DFT-PBEsol predicts that In2CuIr (space group No. 123) (remark: doubtful: the cell is unstable against strain in DFT) has an elastic constant C11 of 116.6 GPa, an elastic constant C12 of 162.0 GPa, an elastic constant C13 of 134.0 GPa, an elastic constant C33 of 191.5 GPa and an elastic constant C44 of 63.82 GPa.
RPBE gives hexagonal La2O3 (space group No. 164) (remark: doubtful) an average electron effective mass of 1.60 m₀.
DFT-PBEsol predicts that ordered Nb0.5Ta0.5Al (space group No. 139) (remark: doubtful: the cell is unstable against strain in DFT) has an elastic constant C11 of 178.1 GPa, an elastic constant C12 of 201.2 GPa, an elastic constant C13 of 114.7 GPa, an elastic constant C33 of 227.8 GPa and an elastic constant C44 of 113.2 GPa.
PET-OMAD-S (machine-learned potential) predicts that BNO4 (space group I-4) has an elastic constant C44 of 125.3 GPa, a Poisson's ratio (Hill) of 0.165, a v_L (polycrystal) of 9.317 km s⁻¹, a polycrystalline shear wave velocity of 5.904 km s⁻¹ and an elastic Debye temperature θ_D of 963.3 K.
DFT-PBEsol gives CuRhTa2 (space group No. 139) a volume per atom of 14.9 Å³/atom.
DFT (LDA) gives beta-AgI (space group No. 186) (at 2 gigapascals) a computed minimum direct band gap of 1.081 eV. Experiment gives AgI (P63mc) at ambient pressure a band gap of 2.8 eV.
PET-OMAD-S (machine-learned potential) predicts that WTaN (space group No. 129) has a modulus of rigidity (Hill average) of 162.5 GPa, a Hill-averaged Young's modulus of 417.1 GPa, an elastic constant C11 of 487.0 GPa, an elastic constant C12 of 295.0 GPa, an elastic constant C13 of 190.3 GPa and an elastic constant C33 of 561.9 GPa.
RPBE gives bcc Mo a DOS within ~0.4 eV of E_F of 0.634 states/eV per atom.
DFT-PBEsol gives OsZnO4 (space group No. 13) a bulk elastic modulus of 155 GPa.
DFT-PBEsol predicts that cubic Rb2S (at 8 gigapascals) has an ε(0) of 5.1.
DFT-PBEsol predicts that hcp Li has a volume per atom of 20.1 Å³/atom. When it is measured, the volume is 21.34 Å³/atom (78 K, diffraction).
PET-MAD-S 1.6 (machine-learned potential) gives delta′-NbN (space group P63/mmc) (at 12 GPa) a volume per atom of 10.2 Å³/atom. When NbN (P63/mmc) at ambient pressure is measured, the volume is 10.55 Å³/atom (diffraction).
DFT-PBEsol predicts that Al2Os (space group No. 139) (biaxial ε_∥ = +0.5%, (110) plane) has a lattice constant a of 3.160 angstrom, a unit-cell parameter c of 8.329 angstrom, a ρ_calc of 9.751 g/cc, a mean nearest-neighbor separation of 2.600 angstrom, a shortest Os–neighbor distance in the first coordination shell of 2.600 angstrom and a first-shell Os bond distance (max.) of 3.160 angstrom. Experiment gives unstrained Al2Os (MoSi2 type, I4/mmm) a = 3.162, c = 8.302 Å.
WC gives rock-salt KCl a computed energy band gap of 5.25 eV. When it is measured, the band gap is 8.7 eV.
DFT-r2SCAN predicts that Al3CuPt (space group No. 156) has a resistivity–mean free path product in the basal plane of 15.45 10⁻¹⁶ Ω m², an out-of-plane (c-axis) ρλ product of 20.42 10⁻¹⁶ Ω m², a Poisson's ratio (Hill) of 0.256, a v_L (polycrystal) of 5.779 km s⁻¹, a polycrystalline shear wave velocity of 3.311 km s⁻¹ and an elastic Debye temperature θ_D of 440.2 K.
DFT-PBEsol predicts that AuCu3-type In3Y has a Poisson's ratio (Hill) of 0.291, a v_L (polycrystal) of 3.698 km s⁻¹, a polycrystalline shear wave velocity of 2.006 km s⁻¹ and an elastic Debye temperature θ_D of 231.7 K.
DFT-r2SCAN predicts that Sr2N (space group No. 166) has a resistivity–mean free path product in the basal plane of 26.10 10⁻¹⁶ Ω m² and an out-of-plane (c-axis) ρλ product of 277.9 10⁻¹⁶ Ω m².
DFT (LDA) predicts that CoW2B2 (space group No. 71) has a DOS within ~0.2 eV of E_F of 0.472 states/eV per atom.
mBJ gives ScInN2 (space group P-4m2) an average electron effective mass of 0.35 m₀.
r2SCAN+D4 gives Ba2N (space group No. 166) a computed energy band gap of 0.00 eV. Measurements on it find a band gap of 0 eV (metallic, no gap).
DFT-r2SCAN predicts that GaTi2 (space group No. 194) has a volume per atom of 16.0 Å³/atom. Experimentally, GaTi2 (P63/mmc) has a volume of 16.15 Å³/atom (diffraction).
DFT-HSE06 gives bromellite (BeO) a computed minimum direct band gap of 9.517 eV. In the lab, it shows a band gap of 10.6 eV.
DFT-HSE06 predicts that ordered Hf0.5Ti0.5N (space group No. 160) has a computed energy band gap of 0.00 eV.
DFT-PBEsol gives Li2NaP (space group No. 225) (remark: without LO-TO splitting) a top zone-centre optical mode of 350 cm-1.